Simulation summary

formula & symmetry & method & remark & result & measured \\
\hline
KNaTe & Pnma & DFT-PBE & - & computed band gap 1.95 eV & - \\
Fe4BN5 & I-4 & DFT-r2SCAN & - & largest atomic moment 3.11 μB; magnetisation 0.00 T; lead of parallel spins over the best other order -580 meV per magnetic atom & - \\
Sr$_2$Fe$_2$O$_5$ & I4/mmm & r²SCAN+U & - & largest atomic moment 3.60 μB; magnetisation 0.00 T; lead of parallel spins over the best other order -309.9 meV per magnetic atom & Sr2Fe2O5 (Pnma): ordered moment 4.5 μB (for Fe, 77 K) \\
KCrWF$_7$ & Cm & r²SCAN+U & - & density 4.93 g/cm³; energy above competing phases 116 meV/atom & - \\
TaV$_2$B$_4$ & Immm & DFT-PBE & - & formation energy -0.80 eV/atom & - \\
tetragonal YOF & - & DFT-HSE06 & - & computed band gap 6.70 eV & YOF (R-3m): band gap 7.2 eV (powder) \\
Dy2MgGe2 & P4/mbm & DFT-r2SCAN & - & formation energy -0.89 eV/atom & - \\
Al$_3$O$_4$F & Cmcm & DFT-r2SCAN & - & density 3.36 g/cm³; energy above competing phases 117 meV/atom; cohesive energy 6.16 eV/atom & - \\
CsSrI3 & Cmcm & rev-vdW-DF2 & - & volume 46.5 Å³/atom & - \\
La$_4$O$_4$Se$_3$ & Amm2 & DFT-PBE & - & density 6.05 g/cm³; energy above competing phases -37 meV/atom; cohesive energy 6.24 eV/atom & density 6.18 g/cm³ (X-ray density) \\
Cs$_4$BiCl & I4$_1$/amd & DFT-HSE06 & - & computed least direct gap 0.78 eV & - \\
CaLuY3Si3O13 & P63 & DFT-r2SCAN & - & density 5.04 g/cm³; energy above competing phases 3 meV/atom; cohesive energy 6.89 eV/atom & - \\
LiBO$_2$ & P2/c & r²SCAN+rVV10 & - & volume 9.3 Å³/atom & LiBO2 (P21/c): volume 9.26 Å³/atom (diffraction) \\
LuTi$_5$Al$_3$ & P$\bar{6}$m2 & DFT-r2SCAN & - & density 5.14 g/cm³; energy above competing phases 75 meV/atom; cohesive energy 4.56 eV/atom; states at Fermi level 0.82 per eV per atom & - \\
LaPt$_4$Pb$_{12}$ & Im$\bar{3}$ & DFT (LDA) & - & formation energy -0.16 eV/atom & - \\
SiCCl$_4$F$_4$ & P$\bar{4}$3m & r²SCAN+rVV10 & - & formation energy -1.81 eV/atom & - \\
RbAuO$_2$ & Cmcm & DFT-HSE06 & - & formation energy -0.73 eV/atom & - \\
ZrTe$_5$ & Cmcm & DFT-PBE & - & formation energy -0.51 eV/atom & - \\
Ba$_3$PdBr$_4$ & I4/mcm & r²SCAN+rVV10 & - & mass that the first step gives off as Br 9.5 % & - \\
YBi2O4Cl & P4/mmm & r²SCAN+rVV10 & - & shear modulus 45 GPa; Young's modulus 113 GPa & - \\
MgBe$_4$O$_5$ & Cmc2$_1$ & DFT-r2SCAN & - & shear modulus 120 GPa; Young's modulus 299 GPa & - \\
CeOs$_5$B$_3$ & Pm & DFT-r2SCAN & - & formation energy -0.14 eV/atom & - \\
MgZn$_2$BeTe$_4$ & I$\bar{4}$ & DFT-HSE06 & - & computed least direct gap 2.84 eV & - \\
Mo$_6$Co$_{16}$Si$_7$ & Fm$\bar{3}$m & DFT-r2SCAN & the magnetic order is undecided & largest atomic moment 1.11 μB; magnetisation 0.59 T; size of the spin polarisation at Fermi level 1 % & - \\
LiHfPdGa & F-43m & DFT-HSE06 & - & formation energy -0.69 eV/atom & - \\
Ta$_2$CrB$_6$ & P6/mmm & DFT-r2SCAN & - & largest atomic moment 2.40 μB; magnetisation 0.36 T; size of the spin polarisation at Fermi level 5 %; lead of parallel spins over the best other order 14 meV per magnetic atom & - \\
U$_3$VSb$_5$ & P6$_3$/mcm & DFT-PBE & - & density 10.39 g/cm³; cohesive energy 4.46 eV/atom; states at Fermi level 2.135 per eV per atom & - \\
Cs$_2$NiAs$_2$ & Cmcm & DFT-PBE & - & volume 33.5 Å³/atom & - \\
Ca2TiGeO6 & C2/m & DFT-HSE06 & - & computed band gap 4.54 eV & - \\
LaEuO$_3$ & P3m1 & the Hubbard-I limit (on PBEsol, with multiplets scaled to measurement) & - & f ion's valence in the Hubbard-I limit 3; energy to bring an electron from the filled bands into the f shell, in the Hubbard-I limit 3.0 eV & - \\
ordered CoTe$_{0.5}$Se$_{1.5}$ & Pc & DFT-r2SCAN & - & largest atomic moment 1.22 μB; magnetisation 0.21 T; size of the spin polarisation at Fermi level 100 %; lead of parallel spins over the best other order 68 meV per magnetic atom & - \\
CaPt$_3$Ge$_2$ & P6/mmm & DFT-r2SCAN & - & volume 18.1 Å³/atom & - \\